Simulation summary

formula, space group, case, experiment, theory, remark, result
SeTeZr, #12, +1.6% [100] uniaxial strain, -, r2SCAN+rVV10, without LO-TO splitting, top optical phonon 237 cm-1
MgCd2ZnSe4, Cm, -, -, PBEsol, doubtful, mean electronic relative permittivity 6.705; long-wavelength refractive index (mean over directions) 2.589
LiTi2, #139, with the lattice vectors of Ti2Ag, -, r²SCAN, -, density of states within about 0.2 eV of the Fermi level 0.641 states/eV per atom; mean Fermi velocity 3.435 10⁵ m/s
AsClSe, #12, -, -, rVV10, -, bulk modulus 28 GPa
Ni2GaZn, P63/mmc, -, -, HSE06, -, density of states within about 0.2 eV of the Fermi level 0.453 states/eV per atom
AlCa3O, #221, -, -, vdW-DF-C09, -, density of states within about 0.2 eV of the Fermi level 0.727 states/eV per atom
Ca2InGaN2, P4mm, at 3 GPa, -, r²SCAN, without LO-TO splitting, top optical phonon 722 cm-1
gamma′-tetranickel nitride, -, "biaxial ε∥ = +2.4%, (001) plane", -, CHGNet 0.3.0 (machine-learned potential), without LO-TO splitting, top optical phonon 444 cm-1
ordered BeHg0.5Zn1.5O3, #156, -, -, HSE06, -, volume 10.9 Å³/atom
AsCuFSr, #129, -, -, HSEsol, -, calculated band gap 0.00 eV
BC8 elemental silicon, -, "biaxial ε∥ = -2%, (001) plane", "unstrained Si (diamond cubic, Fd-3m): highest zone-centre phonon = 520.4 cm⁻¹ (Raman spectroscopy)", PBEsol, without LO-TO splitting, top optical phonon 483 cm-1
MnO4Pt, #2, -, -, r2SCAN+rVV10, -, largest spin moment on one atom 2.711 μB